Calculated properties

[r²SCAN0] trimagnesium diborate (Pnnm, #58): static dielectric constant κ = 6.8; vs expt.: static permittivity 7.2 (ceramic, at 16 GHz)
[revPBE] 8H hexagonal perovskite Ta3Ba4LiO12: static dielectric constant κ = 62.5; vs expt.: Ta3Ba4LiO12 (8H): static permittivity 28 (polycrystal, 298 K)
[HSEsol] CuSO4 (Pnma): static dielectric constant κ = 7.3; vs expt.: static permittivity 10.31 (291 K, at 63 MHz, powder value converted to compact solid, high-frequency powder measurement)
[HSE06+D3] BaZnF4 (Cmc21): static dielectric constant κ = 12.0
[r²SCAN+D3] CdO (Fm-3m): static dielectric constant κ = 16.6; vs expt.: static permittivity 21.9 (cubic)
[PBEsol+U] orthorhombic gadolinium ferrite (remark: on the crystal relaxed again in that, with a U of 3.5 eV on Fe): static dielectric constant κ = 29.7
[PBE0] ZnNd2BaO5 (I4/mcm, #140): static dielectric constant κ = 25.8; vs expt.: static permittivity 22.6 (ceramic, microwave frequency)
[PBE+D3] M-fergusonite samarium orthoniobate: static dielectric constant κ = 21.6; vs expt.: static permittivity 18.8 (ceramic, microwave frequency (GHz))
[r2SCAN meta-GGA] ZnAl2O4 spinel (Fd-3m): static dielectric constant κ = 8.6; vs expt.: static permittivity 8.5 (spinel, ceramic, at microwave frequency)
[r²SCAN+D4] strontium tantalum gallium silicate (P321, #150): static dielectric constant κ = 13.7; vs expt.: static permittivity 17.9 (Ca3Ga2Ge4O14 type, single crystal, along c)
[r²SCANh] tetragonal scheelite bismuth orthovanadate: static dielectric constant κ = 93.9; vs expt.: BiVO4 (monoclinic scheelite): static permittivity 68 (ceramic, at microwave frequency)
[r²SCAN+D4] trirutile-type magnesium ditantalate: static dielectric constant κ = 30.7; vs expt.: static permittivity 28 (ceramic, 298 K)
[HSEsol] B1 barium monoselenide: static dielectric constant κ = 12.2; vs expt.: static permittivity 10.7
[r²SCAN+D3] BaEr2ZnO5 (Pnma): static dielectric constant κ = 17.7; vs expt.: static permittivity 16.3 (ceramic, at 9.9 GHz)
[r²SCANh] Be2SiO4 (R-3): static dielectric constant κ = 5.8; vs expt.: static permittivity 6.21 (phenakite)
[PBE+D3] zinc-blende gallium monophosphide: static dielectric constant κ = 12.4; vs expt.: static permittivity 11.1 (cubic)
[HSEsol] wurtzite cadmium(II) sulfide (P63mc, #186): static dielectric constant κ = 8.4; vs expt.: static permittivity 10 (wurtzite, 300 K)
[r²SCANh] alpha-trilithium borate: static dielectric constant κ = 6.5; vs expt.: static permittivity 5 (ceramic, approximate value, microwave frequency)
[r2SCAN meta-GGA] scheelite-type lead molybdenum oxide: static dielectric constant κ = 27.0; vs expt.: static permittivity 34 (along a, 297.5 K)
[r²SCAN+D3] antimonselite (antimony(III) selenide): static dielectric constant κ = 72.2; vs expt.: static permittivity 110 (298 K, approximate, 10-16.5 GHz)
[HSEsol] CuCaP2O7 (P21/c, #14): static dielectric constant κ = 7.6; vs expt.: static permittivity 9.8 (monoclinic, ceramic, LCR meter)
[r2SCAN meta-GGA] ReO3-type scandium(III) fluoride: static dielectric constant κ = 7.3
[HSE06 hybrid DFT] AgI (F-43m): static dielectric constant κ = 6.5; vs expt.: static permittivity 10 (sphalerite)
[r²SCAN, with HSE06's ε∞] YIG (yttrium iron garnet): static dielectric constant κ = 17.5; vs expt.: static permittivity 15 (garnet, ceramic)